First-principles data

Formula; Space group; System; Method; Result; observed
hafnium(IV) selenide; -; two-dimensional crystal, strained -0.5% along both in-plane axes; DFT (PBE); "E(ε) − E(0) 0.695 meV atom⁻¹; mean normal membrane stress (tension positive) -0.577 N/m"; -
hexagonal WSeTe; No. 187; (0001) in-plane biaxial strain of +1%; PBE+D3(BJ); "E(ε) − E(0) 2.572 meV atom⁻¹; mean in-plane stress (negative in compression) 1.895 GPa"; -
rhombohedral PtAgCu2; No. 166; ε_[0001] = -0.8%, uniaxial; EAM (force field); cell volume per atom 13.8 Å3/atom; -
trigonal Mo3IrCuAl3; No. 156; (0001) in-plane biaxial strain of +2%; DFT (PBEsol); "length of lattice vector a 4.329 Å; unit-cell parameter c 7.820 Å; crystallographic density Dx 8.171 g cm⁻³; average nearest-neighbour interatomic distance 2.578 Å; smallest first-neighbour distance of aluminum 2.473 Å; d_max from Al to its first coordination shell 3.173 Å"; -
orthorhombic CoSnH3; No. 63; at 4 GPa; r²SCAN+rVV10; calculated bandgap 0.00 eV; -
tetragonal Ba2ZrTiO6; No. 123; (001) in-plane biaxial strain of +1.2%; DFT (PBEsol); cell volume per atom 13.9 Å3/atom; -
tetragonal SnSiC2; No. 115; (110) plane strained biaxially by +3%, remaining dimensions unchanged; DFT (PBEsol); "E(ε) − E(0) 27.00 meV atom⁻¹; mean in-plane stress (negative in compression) 10.63 GPa"; -
trigonal MgBe2P2; No. 164; -; HSE06@PBE; calculated bandgap 1.27 eV; -
rhombohedral SiGe; No. 160; -; GW (G₀W₀@PBE); calculated direct band gap 0.893 eV; -
lautite (CuAsS); -; -; PET-OMAD-S (machine-learned potential); cell volume per atom 18.9 Å3/atom; volume = 19.35 Å³/atom (298 K, diffraction)
tetragonal SbGa2AlN4; No. 111; -; DFT (PBEsol); "crystallographic density Dx 5.595 g cm⁻³; average nearest-neighbour interatomic distance 1.978 Å; length of lattice vector a 4.687 Å; unit-cell parameter c 4.650 Å; average distance from the Sb site to its 4 nearest neighbors 2.210 Å"; -
monoclinic Ca2Ti2MnO8; No. 12; (001) in-plane biaxial strain of +2%; optB86b-vdW; net spin moment 0.23 μB per atom; -
tetragonal LaTi2TaO8; No. 119; -; rSCAN; hole effective mass (harmonic mean over directions) 1.347 mₑ; -
β-brass (CuZn); -; (110) plane strained biaxially by -3.6%, remaining dimensions unchanged; vdW-DF-cx; "D(E) averaged from about 0.2 eV below to about 0.2 eV above EF 0.228 states/eV per atom; average vF 13.35 10⁵ m/s; E(ε) − E(0) 40.89 meV atom⁻¹; mean in-plane stress (negative in compression) -16.04 GPa"; -
tetragonal YTi2TaO8; No. 119; -; MACE-MPA-0 (machine-learned potential); "stiffness matrix element C44 8.76 GPa; Poisson's ratio from the Hill-averaged bulk and shear moduli 0.408"; -
monoclinic Si5Ge2Sn3; No. 8; (001) in-plane biaxial strain of +1%; DFT (PBEsol); cell volume per atom 24.5 Å3/atom; -